Computed values

| crystal | space group | system | functional | volume per atom [A^3/atom] | measured |
|---|---|---|---|---|---|
| rhombohedral La3AsO6 | R-3, No. 148 | - | SCAN+rVV10 | 16.5 | - |
| LaLuCo2Si2 | Imma | - | r2SCAN | 18.5 | - |
| BiVO4 | Pbcn | - | r2SCAN | 13.3 | volume 13.51 Å³/atom (diffraction) |
| TiP | Fm-3m | - | r2SCAN | 15.5 | - |
| rhombohedral AlRuBiLaO6 | R3, No. 146 | at p = 6 GPa | r2SCAN | 11.3 | - |
| Ba4PtP | P2/m | -0.5% biaxial strain in the (010) plane | PBEsol | 45.3 | - |
| cubic MoErRa2O6 | Fm-3m, No. 225 | - | PBEsol | 14.9 | - |
| cubic GaCuAgIr | F-43m, No. 216 | - | PBEsol | 13.9 | - |
| chalcopyrite CGSe | - | ε_biax = +1.5% in the (110) plane | HSEsol | 21.8 | unstrained CuGaSe2 (I-42d): volume 21.76 Å³/atom (293 K, diffraction) |
| tetragonal InBN2 | P-4m2, No. 115 | ε_biax = +1.5% in the (110) plane | PBEsol+D3 | 9.9 | - |
| hexagonal Ga3Ba2Si | P6/mmm, No. 191 | - | PET-OMat-S (machine-learned potential) | 28.4 | - |
| orthorhombic ordered GeSe0.5S0.5 | Pmc2_1, No. 26 | - | r2SCAN+rVV10 | 22.4 | - |
| monoclinic InTl2KF4 | Pm, No. 6 | - | r2SCAN | 21.2 | - |
| monoclinic Ge4SSeTe2 | Pm, No. 6 | - | rVV10 | 27.0 | - |
| tetragonal PtAg2BaSi | I4mm, No. 107 | - | optB86b-vdW | 21.7 | - |
| orthorhombic Nb5Ti | Cmmm, No. 65 | at p = 5 GPa | SevenNet-l3i5 (machine-learned potential) | 17.5 | - |
| CuAlCOCl4 | P-1 | -1% uniaxial strain along [100] | rVV10 | 22.8 | unstrained CuAlCOCl4 (P-1): volume 24.41 Å³/atom (298 K, diffraction) |
| monoclinic InSc2N3 | P2/m, No. 10 | - | optPBE-vdW | 12.1 | - |
| TaMo6 | R-3m | +2% biaxial strain in the (0001) plane | r2SCAN | 16.3 | - |
| RhNiCuAl3 | P4mm | - | LDA | 12.3 | - |
| cubic PSN | Fm-3m, No. 225 | - | HISS | 13.2 | - |
| Cd8S6SeTe | R3m | +2% uniaxial strain along [0001] | Stillinger-Weber (force field) | 26.5 | - |
| monoclinic Cu4Cs4TeSe3 | Cm, No. 8 | - | HSE06 | 39.4 | - |
| tetragonal InCuNi2 | P4/mmm, No. 123 | - | r2SCAN+rVV10 | 12.8 | - |